Calculated properties

compound; symmetry; system; functional; remark; result; measured
SiS2-type beryllium dichloride; -; -; DFT (LDA); -; conduction-band effective mass 0.37 mₑ; -
Mg2SSe; Cm; -; DFT-PBEsol; -; formation enthalpy -1.31 eV per atom; -
AgCuO; Cmcm; -3% biaxial strain in the (100) plane; DFT-PBEsol; -; conduction-band effective mass 4.18 mₑ; -
TiSn3S4Se4; -; sheet; revPBE; doubtful; electron affinity 5.73 eV; -
lutetium orthotantalate; I-4m2; -; MACE-MPA-0 (machine-learned potential); -; "polycrystalline shear modulus in the Voigt-Reuss-Hill approximation 48.63 GPa; Young's modulus (Voigt–Reuss–Hill average) 133.2 GPa; C11 327.0 GPa; C12 96.86 GPa; C13 124.4 GPa; C33 207.2 GPa"; -
AgNi2Co3; P-3m1; -; EAM (force field); -; "polycrystalline shear modulus in the Voigt-Reuss-Hill approximation 46.91 GPa; Young's modulus (Voigt–Reuss–Hill average) 126.7 GPa; C11 222.7 GPa; C12 108.7 GPa; C13 88.50 GPa; C33 256.2 GPa"; -
CoFeB2; Pmn21; uniaxial strain ε = -3% along [010]; DFT-PBEsol; -; "length of lattice vector a 3.025 Å; length of lattice vector b 5.059 Å; c-axis lattice parameter 3.951 Å; density 7.493 g/cm³; average nearest-neighbor distance 1.952 Å; minimum distance from Fe to its nearest neighbors 2.083 Å"; -
Ni2OF2; P42/nmc; -; PBE+U; -; volume 17.4 A^3/atom; -
cubic lead(II) zirconate; -; -; DFT-PBE; -; conduction-band effective mass 0.28 mₑ; -
Ni3CoFe8; P-3m1; -; EAM (force field); -; bulk elastic modulus 135 GPa; -
HgPbSSe; R3m; -; MACE-MPA-0 (machine-learned potential); -; volume 33.5 A^3/atom; -
AlBN2; -; 2D form; PBE+D3; -; average two-dimensional elastic modulus E2D 148.3 N/m; -
SnSi4C3Ge2; P3m1; -; PET-MAD-S 1.6 (machine-learned potential); -; formation enthalpy 0.35 eV per atom; -
BeSe; Fm-3m; -; DFT-PBEsol; -; volume 14.5 A^3/atom; -
CdSr2TeO6; C2/m; same cell size and shape as Sr2MgTeO6; DFT-PBEsol; -; conduction-band effective mass 0.41 mₑ; -
Ag2YInTe4; I-4; -; SevenNet-l3i5 (machine-learned potential); -; formation enthalpy -0.53 eV per atom; -
GdLaO2Se; P3m1; -; MACE-MPA-0 (machine-learned potential); -; "C44 58.63 GPa; VRH Poisson's ratio 0.287; isotropic aggregate VP 4.911 km/s; S-wave velocity of the polycrystalline material 2.685 km/s; θD^el 330.6 K"; -
Ni2NBr; P3m1; at p = 10 GPa; revPBE; -; near-Fermi-level density of states (DOS, window half-width ≈ 0.2 eV) 1.011 states/eV per atom; -
ReO3-type tungstia; -; -; DFT-PBE; -; volume 14.0 A^3/atom; WO3 (P21/c): volume 13.22 Å³/atom (diffraction)
ZrHf3S4Se4; P3m1; +0.8% equibiaxial strain in (0001); DFT-PBE; -; conduction-band effective mass 0.54 mₑ; -
zinc telluride; P6422; +0.75% equibiaxial strain in (0001); MACE-MPA-0 (machine-learned potential); -; lowest zone-center optical phonon frequency (negative if imaginary) 46.18 cm-1; -
AgCoGe2; Pmn21; -; DFT-PBE; -; "length of lattice vector a 2.975 Å; length of lattice vector b 6.704 Å; c-axis lattice parameter 6.734 Å; density 7.717 g/cm³; average nearest-neighbor distance 2.449 Å"; -
Cu4CdMgSi2Se8; Pm; +2% equibiaxial strain in (001); DFT-PBEsol; -; "length of lattice vector a 6.633 Å; length of lattice vector b 8.115 Å; c-axis lattice parameter 6.619 Å; density 5.028 g/cm³; average nearest-neighbor distance 2.374 Å; minimum distance from Cd to its nearest neighbors 2.637 Å"; -
AlGaIn6N8; Pm; at p = 12 GPa; DFT-PBE; doubtful: the gap is so narrow that the bands may be inverted; mh* (harmonic average over directions) 0.129 mₑ; -
Co2RhNiP2; P-62m; -; DFT-PBE; -; volume 11.7 A^3/atom; -
rock-salt titanium(III) nitride; Fm-3m; +2% equibiaxial strain in (110); PET-MAD-S 1.6 (machine-learned potential); -; volume 9.8 A^3/atom; unstrained TiN (Fm-3m): volume 9.51 Å³/atom (diffraction)
Ca5Ge3H; I4/mcm; -; r2SCAN+D3(BJ); doubtful; near-Fermi-level density of states (DOS, window half-width ≈ 0.4 eV) 0.418 states/eV per atom; -
AlNb2C MAX phase; P63/mmc; -; DFT-PBE; -; "density 6.372 g/cm³; average nearest-neighbor distance 2.358 Å; length of lattice vector a 3.116 Å; c-axis lattice parameter 13.93 Å; Nb-site bond length averaged over the 3 nearest neighbours 2.185 Å"; density 6.44 g/cm³ (ceramic), a = 3.1, c = 13.8 Å (MAX phase)
Ag2MgGeTe4; I-4; -2.4% equibiaxial strain in (001); HSE06@PBE; doubtful: the step to a band edge, which was taken from another method's bands, may not hold here; computed smallest direct gap 0.969 eV; -
InGeSbTe4; I-4m2; at p = 4 GPa; DFT (r2SCAN); -; near-Fermi-level density of states (DOS, window half-width ≈ 0.2 eV) 0.304 states/eV per atom; -
Ga3Ni2; P-3m1; -; revPBE; -; near-Fermi-level density of states (DOS, window half-width ≈ 0.2 eV) 0.308 states/eV per atom; -
ZnCd3Se4; Pmc21; -; PET-OMAD-S+D3(BJ) (machine-learned potential); -; volume 25.7 A^3/atom; -